SrZn15S16 [P3m1] by r2SCANh → mean atomic volume 20.4 Å^3/atom
MoCrAl3Si [Pc] by r²SCAN → mean atomic volume 14.5 Å^3/atom
Zr4W5Mo3 [R-3m] by r²SCAN → mean atomic volume 18.4 Å^3/atom
YCuMg3S5 [Pnnm] by HSEsol → mean atomic volume 17.8 Å^3/atom
LiBeSb [P63mc] by r2SCAN+rVV10 → mean atomic volume 16.8 Å^3/atom; vs experimental value: volume = 16.78 Å³/atom (diffraction)
Ba6Mg20In3 [R-3m] by r²SCAN → mean atomic volume 29.6 Å^3/atom
Dy2Ge2O7 [Fd-3m] by r²SCAN → mean atomic volume 11.1 Å^3/atom
ZrNbGa2Al2 [C2/m] by r²SCAN → mean atomic volume 16.8 Å^3/atom
PbTiSiO5 [C2/c] by HSE06 → mean atomic volume 12.4 Å^3/atom
Cs2Ag2TiTe4 [P4_2/mcm] by r2SCAN+rVV10 → mean atomic volume 35.2 Å^3/atom
Hf2Zr4Pb3C4 [P-6m2] by r²SCAN → mean atomic volume 17.7 Å^3/atom
LuCoGa [Pnma] by r²SCAN → mean atomic volume 17.1 Å^3/atom